DFT results

Q: What does PBEsol give for HZO (HfZrO4) [I-4m2, no. 119] (remark: doubtful: two programs disagree under PBEsol)?
A: The birefringence (extraordinary less ordinary index) is -0.036.

Q: What does r²SCAN give for Ga4SbP4As [R3m, no. 160] (remark: doubtful: it includes the strain energy of another functional's geometry)?
A: The formation energy is -0.24 eV per atom.

Q: What does PBEsol give for AlIn3O6 [R3, no. 146] (+1.6% equibiaxial strain in (0001))?
A: The computed smallest direct gap is 1.488 eV.

Experimentally, CaMg2Sb2 (P-3m1) has a volume of 28.51 Å³/atom (diffraction).
Q: What does PET-MAD-S 1.6 (machine-learned potential) give for CaMg2Sb2 [P-3m1, no. 164]?
A: The volume is 28.4 Å³ per atom.

Task: estimate the r²SCAN result for Mg4TiSnO8 [P2/m, no. 10].
Answer: volume 10.6 Å³ per atom

In experiments on SnCl2 (Pnma), the formation enthalpy is -339.3 kJ/mol (298 K).
Q: What does PET-MAD-S 1.6 (machine-learned potential) give for cotunnite-type stannous chloride (remark: doubtful: it includes the strain energy of another functional's geometry)?
A: The formation energy is -1.15 eV per atom.

Task: estimate the PBE result for ScInGa2O6 [R3, no. 146] (remark: doubtful: it includes the strain energy of another functional's geometry).
Answer: formation energy -2.13 eV per atom

Q: What does AM05 give for MnFePtPd [Cmmm, no. 65]?
A: The magnetic moment is 1.80 μB per atom.

Experimentally, unstrained LaScO3 (Pnma) has a volume of 13.31 Å³/atom (diffraction).
Q: What does MACE-MPA-0 (machine-learned potential) give for lanthanum scandate (LaScO3) [P63/mmc, no. 194] (+3% uniaxial strain parallel to [0001])?
A: The volume is 15.4 Å³ per atom.

Q: What does SevenNet-l3i5 (machine-learned potential) give for HfZrN2 [P-6m2, no. 187]?
A: The formation energy is -1.72 eV per atom.

Task: estimate the AM05 result for sodium lanthanum titanate (NaLaTi2O6) [Amm2, no. 38] (applied [010]–[001] shear of +1.8%).
Answer: electron effective mass 0.81 electron masses

Q: What does PET-MAD-S 1.6 (machine-learned potential) give for HfNbO4 [P-4m2, no. 115] (+1% equibiaxial strain in (001))?
A: The volume is 10.9 Å³ per atom.

Q: What does PBE give for Hf7ZrC8 [C2/m, no. 12] (pressure: 10 GPa)?
A: The volume is 12.2 Å³ per atom.

Q: What does HSE06@PBE give for B6N5P [R32, no. 155] (pressure: 4 GPa)?
A: The computed band gap is 2.47 eV.

Q: What does PBEsol give for CaLi9Co2 [P6/mmm]?
A: The density is 1.774 g/cm³, the mean distance to the nearest neighbour is 2.629 Å, the lattice constant a is 9.154 Å, the lattice constant c is 2.843 Å and the mean distance from the Li site to its first shell of neighbours is 2.822 Å.

Q: What does PET-OMAD-S (machine-learned potential) give for NbW2Mo2Si10 [Fmmm, no. 69] (+1.6% equibiaxial strain in (100))?
A: The volume is 13.9 Å³ per atom.

Q: What does PET-OMat-S (machine-learned potential) give for CSn5 [Imm2] (at 2 GPa)?
A: The volume is 27.6 Å³ per atom.

Q: What does GW (G0W0@PBE) give for scandium tantalate (ScTaO4) [Cmmm, no. 65]?
A: The computed band gap is 4.05 eV.

Task: estimate the PBE result for Ba2HgZnO4 [P4/mmm, no. 123] (-1% equibiaxial strain in (001)).
Answer: lattice constant a 4.008 Å, lattice constant c 9.475 Å, density 6.596 g/cm³, mean distance to the nearest neighbour 2.188 Å, shortest distance from Hg to its first shell of neighbours 2.014 Å and longest distance from Hg to its first shell of neighbours 2.014 Å

Q: What does PBE give for Mn6AuInC2 [P4/mmm, no. 123]?
A: The density is 8.941 g/cm³, the mean distance to the nearest neighbour is 2.133 Å, the lattice constant a is 3.973 Å, the lattice constant c is 7.829 Å and the mean distance from the In site to its 12 nearest neighbours is 2.787 Å.

Q: What does LDA give for MoVSe4 [P-6m2, no. 187] (-2.25% equibiaxial strain in (0001))?
A: The magnetic moment is 0.12 μB per atom.

Task: estimate the PBE result for a sheet of Bi2S3.
Answer: ionization energy 6.44 eV

Q: What does PBEsol give for Zr2GaBi [Amm2, no. 38]?
A: The density of states within about 0.2 eV of the Fermi level is 0.368 states/eV per atom and the mean Fermi velocity is 3.654 10⁵ m/s.

Task: estimate the PBE result for Pb2SnHfO6 [P4/mmm, no. 123].
Answer: formation energy -1.87 eV per atom

Q: What does PBEsol give for Al5Sb4Bi [R3m]?
A: The electron effective mass is 0.06 electron masses.

Q: What does PBE+U give for Bi2Cr4O11 [C2/m]?
A: The formation energy is -1.87 eV per atom.

Task: estimate the PBE result for Pd2MnNiO4 [C2/m] (on the lattice of Pd2CoNiO4).
Answer: magnetic moment 0.54 μB per atom

Task: estimate the PET-OMat-S (machine-learned potential) result for Ti2NbRu4Al [R-3m, no. 166] ((11-20) plane strained biaxially by +1.6%, remaining dimensions unchanged).
Answer: energy relative to the unstrained cell 11.10 meV/atom and mean in-plane stress, positive in tension 7.222 GPa

Q: What does AM05 give for Pt5InAs [P4/mmm]?
A: The density of states within about 0.2 eV of the Fermi level is 0.156 states/eV per atom.

Task: estimate the PBE result for NaSn3 [Pm-3m, no. 221] (+1.2% uniaxial strain parallel to [001]).
Answer: computed band gap 0.00 eV

Task: estimate the SevenNet-0 (machine-learned potential) result for K2TaSbO6 [P4/mmm, no. 123] (+2% uniaxial strain parallel to [110]).
Answer: energy relative to the unstrained cell 4.206 meV/atom and uniaxial stress, positive in tension 5.151 GPa

When unstrained Ge2SSe (alloy, Pnma) is measured, the smallest direct gap is 1.38 eV (polarised absorption and photoreflectance).
Task: estimate the LDA result for Ge2SSe [P21/m, no. 11] (+1.5% axial strain along [010] at fixed cross-section).
Answer: computed smallest direct gap 0.701 eV